Calculated properties

rhombohedral ordered GaTe₀.₂₅Se₀.₅S₀.₂₅ (R3m, rhombohedral), (0001) biaxial strain, ε = +4.5% by PBE+D3(BJ) => lattice parameter along the a axis 3.986 angstrom, lattice parameter c 45.97 angstrom, density 4.699 g/cc, average nearest-neighbour interatomic distance 2.502 angstrom, shortest Ga–X distance (X in the first shell) 2.445 angstrom, longest Ga bond length in the first coordination shell 2.649 angstrom
rhombohedral Sr₂BN₂Br (R-3m, rhombohedral) by HSE06@PBE => calculated energy gap 3.56 eV
Pb6SnS7 (R-3) by SCAN (remark: doubtful: it includes the strain energy of another functional's geometry) => formation enthalpy -0.59 eV/atom
monoclinic ordered Y₃Sc₀.₅In₀.₅N₄ (P2/m, monoclinic), (001) biaxial strain, ε = -0.5% by optB88-vdW => atomic volume 14.1 Å³/atom
cubic Gd₃Co₆Al₂ (Im-3m, cubic) by PBE+U => magnetic moment per atom 1.56 μB/atom
trigonal ordered Ga₀.₇₅Al₀.₂₅P (P3m1, trigonal) by HSE06@PBE => calculated energy gap 2.16 eV
CoNi2Si6 (Immm), +2% uniaxial strain along [010], other dimensions held by PET-MAD-S 1.6 (machine-learned potential) => strain energy 3.489 meV atom⁻¹, applied uniaxial stress (σ > 0 for tension) 4.181 GPa
W2MoS3Se3, sheet, +3.6% uniaxial strain in its plane, at right angles to a shortest lattice vector, other dimensions held by r²SCAN (remark: doubtful) => conduction band minimum below the vacuum level 4.13 eV
trigonal HfMo₂ReS₈ (P3m1, trigonal), -1.5% strain applied along the [0001] axis by LDA => density of states within about 0.4 eV of the Fermi energy 0.284 states/eV per atom, largest on-site spin moment 0.001 μB
NaLaZn2Cd2P4 (Pm), +3% uniaxial strain along [010] by HSE06@PBE => calculated energy gap 1.11 eV
SiGe (P3m1), +2% biaxial strain in the (0001) plane by GGA-PBEsol => (0001) out-of-plane strain -0.706 %
MnZn4S5 (P3m1), -1.6% biaxial strain in the (11-20) plane by MACE-MPA-0+D3(BJ) (machine-learned potential) => strain energy 3.489 meV atom⁻¹, average in-plane stress (tensile positive) -1.738 GPa
cubic CuZr (Pm-3m, cubic) by GGA-PBE (remark: doubtful) => magnetic moment per atom 0.10 μB/atom
rutile TiO2 (P42/mnm), +1.2% biaxial strain in the (100) plane by Buckingham (force field) => strain energy 2.760 meV atom⁻¹, average in-plane stress (tensile positive) 3.597 GPa
trigonal Sn₂GeSeTe₂ (P-3m1, trigonal) by GGA-PBE => atomic volume 29.2 Å³/atom
tetragonal Hf₂Zr₂NbN₅ (I4/mmm, tetragonal) by GGA-PBE => formation enthalpy -1.61 eV/atom
rhombohedral Ba₃Au₂ (R-3, rhombohedral), (0001) biaxial strain, ε = -1% by CHGNet 0.3.0 (machine-learned potential) => atomic volume 39.0 Å³/atom
tetragonal TiVO₄ (I-4m2, tetragonal), relaxed from the Pmn2_1 phase by r²SCAN (remark: doubtful: it includes the strain energy of another functional's geometry) => formation enthalpy -2.92 eV/atom
rhombohedral silver chromium disulfide (R3m, rhombohedral), ferromagnetic (10-11) planes stacked antiferromagnetically by GGA-PBEsol => density 5.447 g/cc, average nearest-neighbour interatomic distance 2.367 angstrom
trigonal MgCdZnTe₃ (P3m1, trigonal) by SevenNet-l3i5 (machine-learned potential) (remark: without LO-TO splitting) => ω_max(Γ) 243 cm-1
hexagonal silicon carbide (P-6m2, hexagonal) by HSE06@PBE => calculated Eg^dir 3.098 eV [experimental value: SiC (3C, F-43m): smallest direct gap 6.0 eV (298 K)]
L11 NiCu by GGA-PBEsol => atomic volume 10.7 Å³/atom
NiAs-type CoS (P63/mmc) by PET-OMat-S (machine-learned potential) (remark: without LO-TO splitting) => ω_max(Γ) 333 cm-1
tetragonal KNi₂Se₂ (I4/mmm, tetragonal), (001) biaxial strain, ε = +2.4% by GGA-PBEsol => lattice parameter along the a axis 3.969 angstrom, lattice parameter c 12.38 angstrom, density 5.354 g/cc, average nearest-neighbour interatomic distance 2.553 angstrom, shortest Se–X distance (X in the first shell) 2.353 angstrom, longest Se bond length in the first coordination shell 2.353 angstrom [experimental value: unstrained KNi2Se2 (tetragonal ThCr2Si2-type, I4/mmm): a = 3.91, c = 13.414 Å (powder, diffraction)]